Computed values

According to vdW-DF2, Sc4N2SbTe in P-6m2, No. 187 has a heat of formation of -1.2 eV per atom.
At the DFT-LDA level, ordered Ga1.5Al0.5NAs in R3m, No. 160 shows a near-Fermi-level density of states (DOS, window half-width ≈ 0.2 eV) of 0.134 states/eV per atom.
At the GGA-PBEsol level, V2TiO5 in Cmcm, No. 63 (in the unit cell of Al2TiO5) shows a net magnetic moment μ of 0.5 μB per atom.
At the r²SCAN level, Ni3S in Cmcm, No. 63 (+4.5% isotropic strain within the (001) plane) shows a computed energy band gap of 0.0 eV.
According to GGA-PBEsol, TaIr5 in C2/m, No. 12 (in the unit cell of TaPt5) has a near-Fermi-level density of states (DOS, window half-width ≈ 0.2 eV) of 0.932 states/eV per atom.
At the GGA-PBEsol level, LaVO4 in I41/a, No. 88 (initially C2/c) shows a K0 of 136 GPa. When LaVO4 (P21/c) is measured, the bulk modulus is 99 GPa (equation of state).
According to HSE, Cu5Si in R32, No. 155 has a min. optical phonon freq. at Γ (imag. as negative) of 96.38 cm-1.
According to SCAN+rVV10, PbGeO4 in I41md, No. 109 (in the unit cell of SnGeO4) has a computed min. direct gap of 1.083 eV.
According to r2SCAN+D3(BJ)+SOC, Zr2VS2Se4 in P3m1 has a net magnetic moment μ of 0.1 μB per atom.
According to PET-OMat-S (machine-learned potential), Rh2ZnIn in P4/mmm (-1% biaxial strain in the (110) plane) has a volume of 15 Å^3/atom.
At the HISS level, Pb6SSe5 in C2/m, No. 12 (+1% isotropic strain within the (100) plane) shows a computed min. direct gap of 0.932 eV, a total energy per atom referenced to zero strain of 1.460 meV per atom and an average of the two in-plane principal stresses (tension taken as positive) of 0.809 GPa.
According to GGA-PBEsol, ZrFe4Au in F-43m, No. 216 (-1% isotropic strain within the (001) plane) has a net magnetic moment μ of 1.2 μB per atom.
According to GGA-PBEsol, ScTiAl4 in F-43m, No. 216 has a K0 of 104 GPa.
At the MS-B86bl level, Ca2C3 in C2/m, No. 12 (remark: doubtful: it includes the strain energy of another functional's geometry) shows a heat of formation of -0.2 eV per atom.
At the r2SCAN+D3(BJ)-ATM level, 4Hb-TaS2 in P63/mmc, No. 194 (-1% isotropic strain within the (0001) plane) shows a volume of 19 Å^3/atom. In the lab, unstrained TaS2 (Fmm2) shows a volume of 35.06 Å³/atom (diffraction).
According to r2SCANh, CsScS2 in P63/mmc, No. 194 has a computed min. direct gap of 3.596 eV.